DFT results

formula; space group; case; theory; remark; result; lab value
Hf2TiNiSi4; Pm; +3.6% [100]/[010] shear strain; DFT-PBEsol; -; "density of states within about 0.2 eV of the Fermi energy 0.534 states/eV per atom; elastic strain energy 5.012 meV/atom; shear stress 2.887 GPa"; -
CoVSe4; Cmmm; keeping the CoVS4 lattice; TPSS; -; density of states within about 0.2 eV of the Fermi energy 0.524 states/eV per atom; -
Ta2HfC3; I4/mmm; keeping the Ta2NbC3 lattice; rSCAN; -; density of states within about 0.2 eV of the Fermi energy 0.263 states/eV per atom; -
PtTe; R-3m; +1% uniaxial strain along [1-100]; PBE+D3(BJ); -; "density of states within about 0.2 eV of the Fermi energy 0.480 states/eV per atom; mean magnitude of the group velocity on the Fermi surface 8.210 10⁵ m/s; elastic strain energy 0.543 meV/atom; uniaxial stress σ (positive in tension) 0.834 GPa"; -
Bi2Te; P4/nmm; pressure: 0.5 GPa; PBE+D3(BJ); -; density of states within about 0.2 eV of the Fermi energy 0.588 states/eV per atom; -
LaIrGe3; I4mm; pressure: 4 GPa; DFT-r2SCAN; -; density of states within about 0.2 eV of the Fermi energy 0.286 states/eV per atom; -
Sn2CGe; R3m; ε_[1-100] = +2%, uniaxial; optB88-vdW; -; "density of states within about 0.2 eV of the Fermi energy 0.185 states/eV per atom; mean magnitude of the group velocity on the Fermi surface 4.316 10⁵ m/s"; -
InAlPBi; R3m; biaxial ε∥ = -4.5%, (0001) plane; DFT (LDA); -; "density of states within about 0.2 eV of the Fermi energy 0.053 states/eV per atom; elastic strain energy 46.87 meV/atom; average of the two in-plane principal stresses (tension taken as positive) -6.368 GPa"; -
Ag3CuNi2Sn2; P-4m2; -0.8% biaxial strain in the (001) plane; DFT-PBEsol; -; "density of states within about 0.2 eV of the Fermi energy 0.443 states/eV per atom; elastic strain energy 0.525 meV/atom; average of the two in-plane principal stresses (tension taken as positive) -0.751 GPa"; -
Ti3NiSi4; Pm; biaxial ε∥ = -1.5%, (100) plane; DFT-PBEsol; -; "density of states within about 0.2 eV of the Fermi energy 0.467 states/eV per atom; elastic strain energy 5.852 meV/atom; average of the two in-plane principal stresses (tension taken as positive) -4.412 GPa"; -
Ag5NiSn2; Pmm2; pressure: 6 GPa; DFT (LDA); -; density of states within about 0.2 eV of the Fermi energy 0.323 states/eV per atom; -
Ni; Fm-3m; -; DFT-r2SCAN; -; "density of states within about 0.2 eV of the Fermi energy 1.388 states/eV per atom; mean magnitude of the group velocity on the Fermi surface 3.318 10⁵ m/s; spin polarisation near the Fermi level -79.85 %; largest atomic spin magnetic moment 0.748 μ_B"; ordered moment 0.6 μB (for Ni, reduced to saturation at 0 K)
WMoN2Br2; P-6m2; -; PBE+D3(BJ); -; density of states within about 0.2 eV of the Fermi energy 0.709 states/eV per atom; -
Co2PBi; P-6m2; keeping the Co2PSb lattice; DFT-r2SCAN; -; "density of states within about 0.2 eV of the Fermi energy 0.644 states/eV per atom; mean magnitude of the group velocity on the Fermi surface 4.628 10⁵ m/s"; -
InAlNSb; Pmm2; -; DFT-PBEsol; -; "density of states within about 0.2 eV of the Fermi energy 0.289 states/eV per atom; G_VRH 26.42 GPa; VRH-averaged elastic modulus E 71.16 GPa"; -
Ti3Co2NiSi3; Amm2; biaxial ε∥ = +0.75%, (001) plane; DFT-PBE; -; "density of states within about 0.2 eV of the Fermi energy 0.773 states/eV per atom; elastic strain energy 1.477 meV/atom; average of the two in-plane principal stresses (tension taken as positive) 2.508 GPa"; -
CuS; Fm-3m; -; SCAN; -; "density of states within about 0.2 eV of the Fermi energy 0.491 states/eV per atom; mean magnitude of the group velocity on the Fermi surface 7.980 10⁵ m/s"; -
Hf2ZrVN4; Pmm2; -; DFT-PBE; doubtful; density of states within about 0.2 eV of the Fermi energy 0.467 states/eV per atom; -
Ti2PN; P4/mmm; -; SCAN; -; "density of states within about 0.2 eV of the Fermi energy 0.559 states/eV per atom; mean magnitude of the group velocity on the Fermi surface 5.430 10⁵ m/s"; -
rock-salt CrN; Fm-3m; -; WC; not the ground state; "density of states within about 0.2 eV of the Fermi energy 1.215 states/eV per atom; mean magnitude of the group velocity on the Fermi surface 2.384 10⁵ m/s; spin polarisation near the Fermi level 60.37 %; largest atomic spin magnetic moment 1.874 μ_B"; ordered moment 2.4 μB (for Cr, in the orthorhombic phase below the Néel point, by neutron diffraction)
NiFe; R-3m; -; DFT-PBEsol; -; "density of states within about 0.2 eV of the Fermi energy 0.894 states/eV per atom; mean magnitude of the group velocity on the Fermi surface 3.536 10⁵ m/s; spin polarisation near the Fermi level -48.29 %; largest atomic spin magnetic moment 2.433 μ_B"; NiFe (alloy, Fm-3m): ordered moment 2.6 μB (for Fe, neutron diffuse scattering)
ScCo3B2; P6/mmm; -; LAK; -; density of states within about 0.2 eV of the Fermi energy 0.542 states/eV per atom; -
TeSe; P4/mmm; -2.25% uniaxial deformation along [110], cell otherwise fixed; PBEsol+SOC; -; "density of states within about 0.2 eV of the Fermi energy 0.535 states/eV per atom; mean magnitude of the group velocity on the Fermi surface 13.63 10⁵ m/s; uniaxial stress σ (positive in tension) -2.946 GPa"; -
TiNbGa2; Pmmm; -; revPBE; -; "density of states within about 0.2 eV of the Fermi energy 0.494 states/eV per atom; mean magnitude of the group velocity on the Fermi surface 4.719 10⁵ m/s"; -